Rb₂FBr [No. 127], at 4 GPa; DFT-PBE; calculated electronic band gap: 4.29 eV
AsNiO₃ [No. 167]; DFT-PBE (remark: not the ground state); DOS near EF (about ±0.2 eV): 0.353 states/eV per atom; spin polarisation in the vicinity of the Fermi level: -54.60 %; max. atomic spin moment ms: 1.309 Bohr magnetons
VTeF₂ [No. 123], on the lattice of TaTeF2; DFT-PBEsol; total magnetic moment per atom: 0.29 μ_B/atom
rock-salt ScN [Fm-3m]; TPSS; volume per atom: 11.5 Å³ per atom; vs measured: volume 10.94 Å³/atom (diffraction)
Sc5InAlN7 [Cm], -2.4% biaxial strain in the (001) plane; PET-OMat-S (machine-learned potential); E_strain: 18.50 meV/atom; direction-averaged in-plane stress σip (positive for tension): -11.24 GPa
AuInSn [No. 216]; WC; calculated electronic band gap: 0.00 eV
PtSe₂, free-standing 2D crystal, +0.75% biaxial strain in its plane; PET-OMat-S (machine-learned potential); lowest optical-branch frequency at the BZ center (negative for an imaginary mode): 167.8 cm⁻¹
MoSTe [No. 156], +2.4% biaxial strain in the (0001) plane, other dimensions held; PBE+D3(BJ); DOS near EF (about ±0.4 eV): 0.114 states/eV per atom; E_strain: 14.53 meV/atom; direction-averaged in-plane stress σip (positive for tension): 4.714 GPa
InBPSb [No. 25]; PBE+D3(BJ); DOS near EF (about ±0.2 eV): 0.472 states/eV per atom; ⟨vF⟩: 6.390 10⁵ m/s
Cr₃Mn₃O₈ [No. 2]; PBE+U; ΔHf: -2.25 eV atom⁻¹
rock-salt TiN [Fm-3m]; DFT-PBEsol; elastic tensor component C44: 166.3 GPa; Poisson's ratio (Voigt–Reuss–Hill average): 0.231; polycrystalline longitudinal elastic wave velocity vl: 10.11 km/s; speed of sound (shear waves, polycrystal): 5.978 km/s; Debye temperature (elastic): 937.4 K; vs measured: C44 163 GPa (cubic), Poisson's ratio 0.19 (polycrystal, 298 K), longitudinal speed of sound 9.4 km/s (Brillouin scattering), transverse speed of sound 5.72 km/s (Brillouin scattering), Debye temperature 636 K (rock-salt (B1))
Ca₂RuTaO₆ [No. 123]; DFT-PBE; DOS near EF (about ±0.2 eV): 0.255 states/eV per atom; spin polarisation in the vicinity of the Fermi level: -45.56 %; max. atomic spin moment ms: 0.769 Bohr magnetons